Simulation summary

| Formula | Symmetry | System | Theory | Theoretical band gap E_g [eV] | lab value |
|---|---|---|---|---|---|
| zirconium silicon selenide | P4/nmm, No. 129 | - | DFT (LDA) | 0.00 | - |
| sphalerite zinc telluride | - | - | PBEsol+D3(BJ) | 1.45 | band gap = 2.26 eV (bulk) |
| scheelite-type lead molybdate | - | on the lattice of BaMoO4 | HSE06@PBE | 4.40 | - |
| 2H-zinc sulfide | - | -3% biaxial strain in the (11-20) plane | DFT-PBEsol | 2.25 | unstrained ZnS (2H, P63mc): band gap = 3.91 eV (2 K, gap at Gamma) |
| boron nitride | P-6m2, No. 187 | -3% biaxial strain in the (0001) plane, other dimensions held | LDA (VWN) | 4.32 | unstrained BN (P-6m2): optical gap = 6.04 eV (deep-UV cryogenic micro-photoluminescence of the exciton) |
| NaNCO | R3m, No. 160 | at 7.5 GPa | DFT (LDA) | 4.44 | - |
| GaPt5P | P4/mmm, No. 123 | - | optB88-vdW | 0.00 | - |
| γ-titanium aluminide | - | - | DFT (LDA) | 0.00 | TiAl (phase not stated): band gap = 0 eV (metallic, no gap) |